We ran LDA (VWN) on Ge substituting for Si in Co2FeSi (space group Fm-3m) (25% Ge) (remark: doubtful) and found that its electronic density of states near the Fermi level (within about 0.4 eV) is 0.871 states/eV per atom and its spin polarisation in the vicinity of the Fermi level is -51.55 %.
We ran DFT-PBE on germanium substituting for silicon (GeSi) (site 1 of 2) in monoclinic ordered Ba0.5Sr0.5Si2 (space group P2/m, monoclinic) (1 in every 16 substituted) and found that its electronic density of states near the Fermi level (within about 0.4 eV) is 0.276 states/eV per atom.
We ran GFN1-xTB (tight binding) on Sb substituting for Ge in Ge (space group Ia-3) (6.25% Sb) and found that its electronic density of states near the Fermi level (within about 0.4 eV) is 0.310 states/eV per atom.
When Zn substituting for Ge in TaGe2 (space group P6222) (16.7% Zn) is calculated with LAK, the electronic density of states near the Fermi level (within about 0.4 eV) is 0.273 states/eV per atom.
We ran WC on arsenic substituting for silicon (As_Si) in A15 V3Si (25% As doping) (remark: doubtful) and found that its electronic density of states near the Fermi level (within about 0.4 eV) is 1.031 states/eV per atom.
We ran DFT-PBEsol on a neutral Si vacancy (next to 5 Si and 5 W) in W2MoSi6 (space group C2/m) (27-atom cell) and found that its electronic density of states near the Fermi level (within about 0.4 eV) is 0.350 states/eV per atom.
We ran PBE+rVV10L on zirconium substituting for vanadium (Zr_V) (5-fold site) in trigonal BiVC2 (space group P3m1, trigonal) (25% Zr doping) and found that its electronic density of states near the Fermi level (within about 0.4 eV) is 0.401 states/eV per atom, its total spin moment per cell is 0.000 μB and its largest single-site spin moment (m_max) is 0.000 μB.
When boron on a lattice site (BAl) (site 1 of 2) in dhcp Al (biaxial ε∥ = +2% on (0001), doping level 1/36) is calculated with DFT-PBEsol, the electronic density of states near the Fermi level (within about 0.4 eV) is 0.411 states/eV per atom.
When S substituting for Cl in ZrCl3 (space group P63/mcm) (1 in 18) is calculated with DFT (r2SCAN) (remark: doubtful), the electronic density of states near the Fermi level (within about 0.4 eV) is 0.099 states/eV per atom.
When a neutral Zr vacancy (site 4 of 4) in Hf2Zr4CN5 (space group P3m1) (36-atom cell) is calculated with DFT-PBE, the electronic density of states near the Fermi level (within about 0.4 eV) is 0.262 states/eV per atom.
When the (010) monoclinic AuAl surface (space group P2_1/m, monoclinic) (8.7 Å slab) is calculated with DFT (LDA), the electronic density of states near the Fermi level (within about 0.4 eV) is 0.329 states/eV per atom.
When bromine substituting for selenium (BrSe) (site 2 of 3) in trigonal SnPt2Se6 (space group P-3m1, trigonal) (1 in every 24 substituted) is calculated with PBE+D3(BJ), the electronic density of states near the Fermi level (within about 0.4 eV) is 0.252 states/eV per atom.
When a neutral native yttrium interstitial (Y_i) in cubic YB6 (space group Pm-3m, cubic) (supercell size: 28 atoms) is calculated with DFT-PBEsol, the electronic density of states near the Fermi level (within about 0.4 eV) is 0.171 states/eV per atom.
When cubic CuCr4FeS8 (space group F-43m, cubic) is calculated with PBE+D2 (remark: not the ground state), the electronic density of states near the Fermi level (within about 0.4 eV) is 0.547 states/eV per atom, the spin polarisation in the vicinity of the Fermi level is 7.47 % and the largest single-site spin moment (m_max) is 2.553 μB. Experiment gives it an ordered moment of 3.06 μB (powder, for Fe, neutron diffraction).
When a neutral Co-on-Ce antisite in tetragonal cerium cobalt silicide (CeCo2Si2) (space group No. 139) (25-atom supercell) is calculated with RPBE, the electronic density of states near the Fermi level (within about 0.4 eV) is 1.211 states/eV per atom.
When tantalum substituting for tungsten (TaW) in hexagonal WSnSe4 (space group P-6m2, hexagonal) (1 in every 4 substituted) is calculated with DFT (LDA), the electronic density of states near the Fermi level (within about 0.4 eV) is 0.365 states/eV per atom.
When tin substituting for lead (SnPb) in hexagonal Li6PtPb2 (space group P-62m, hexagonal) (1 in every 6 substituted) is calculated with DFT (LDA) (remark: doubtful), the electronic density of states near the Fermi level (within about 0.4 eV) is 0.253 states/eV per atom.
We ran DFT (LDA) on oxygen substituting for nitrogen (ON) (site 3 of 5) in trigonal Ga6N5P (space group P3m1, trigonal) (20% O doping) and found that its electronic density of states near the Fermi level (within about 0.4 eV) is 0.134 states/eV per atom.
We ran rev-vdW-DF2 on monoclinic TiSn2SSe5 (space group Cm, monoclinic) and found that its electronic density of states near the Fermi level (within about 0.4 eV) is 0.326 states/eV per atom.
We ran DFT-PBE on the neutral oxygen interstitial (O_i) in cubic Laves phase HfW2 (supercell size: 24 atoms) and found that its electronic density of states near the Fermi level (within about 0.4 eV) is 0.457 states/eV per atom.
We ran rSCAN on zirconium substituting for titanium (Zr_Ti) in trigonal HfTiVN3 (space group P-3m1, trigonal) (16.7% Zr doping) and found that its electronic density of states near the Fermi level (within about 0.4 eV) is 0.516 states/eV per atom.
When trigonal In2GaAs2Sb (space group P3m1, trigonal) is calculated with DFT-PBE, the electronic density of states near the Fermi level (within about 0.4 eV) is 0.095 states/eV per atom.
When cadmium substituting for indium (CdIn) (4-fold site) in hexagonal KAu4In6 (space group P-6m2, hexagonal) (8.33% Cd doping) is calculated with LAK, the electronic density of states near the Fermi level (within about 0.4 eV) is 0.335 states/eV per atom.
We ran DFT (LDA) on Ti substituting for Mn in MnPtGa (space group P63/mmc) (16.7% Ti) and found that its electronic density of states near the Fermi level (within about 0.4 eV) is 0.610 states/eV per atom, its spin polarisation in the vicinity of the Fermi level is -18.27 %, its total spin moment per cell is 14.89 μB and its largest single-site spin moment (m_max) is 3.020 μB.